{"compound": "Hg3SeTe2", "space_group": "Cm", "system": "Cm order", "method": "PBEsol0", "computed band-gap energy [eV]": 0.6}
{"compound": "BaCaSbBr", "space_group": "R-3m", "method": "r2SCAN", "computed band-gap energy [eV]": 2.3}
{"compound": "TiIrCuIn", "space_group": "F-43m", "system": "on the lattice of ZrIrCuIn", "method": "PET-OMat-S (machine-learned potential)", "modulus of rigidity (Hill average) [GPa]": 5.80, "E_VRH [GPa]": 17.08, "elastic constant C11 [GPa]": 106.1, "elastic constant C12 [GPa]": 100.7, "elastic constant C44 [GPa]": 9.65, "Hill-averaged Poisson ratio": 0.472}
{"compound": "Fe7Ni", "space_group": "Pmmm", "method": "EAM (force field)", "modulus of rigidity (Hill average) [GPa]": 77.07, "E_VRH [GPa]": 203.9, "Hill-averaged Poisson ratio": 0.323, "longitudinal sound velocity v_l (polycrystalline) [km s⁻¹]": 6.012, "speed of sound (shear waves, polycrystal) [km s⁻¹]": 3.076, "Θ_D (elastic) [K]": 455.1}
{"compound": "Mg3Zn5S8", "space_group": "R3m", "method": "PBEsol", "ΔE_f [eV/atom]": -1.0}
{"compound": "Hg2Pt2Ga", "space_group": "C2/c", "method": "PET-OMat-S (machine-learned potential)", "K_0 [GPa]": 71}
{"compound": "Cr4Co8Sn3Si", "space_group": "R-3m", "method": "r2SCAN", "net spin moment [μB per atom]": 1.0}
{"compound": "YNiAl4Sn2", "space_group": "R-3m", "system": "on the lattice of YNiAl4Ge2", "method": "r2SCAN", "density of electronic states g(E) within roughly 0.2 eV on either side of the Fermi level [states/eV per atom]": 0.190}
{"compound": "Mn5Pt", "space_group": "Cmmm", "method": "MACE-MPA-0 (machine-learned potential)", "K_0 [GPa]": 97}
{"compound": "WMoSe4", "space_group": "Cmm2", "lab value": "Mo0.5W0.5Se2 (monolayer, P63/mmc): optical gap 1.63 eV (monolayer, 12 K, photoluminescence)", "method": "N12-SX", "computed band-gap energy [eV]": 1.5}
{"compound": "Mn8Ga", "space_group": "I4/mmm", "method": "MACE-MPA-0 (machine-learned potential)", "atomic volume [Å3/atom]": 12}
{"compound": "CaYCu2Ga", "space_group": "Imm2", "method": "MACE-MPA-0 (machine-learned potential)", "K_0 [GPa]": 57}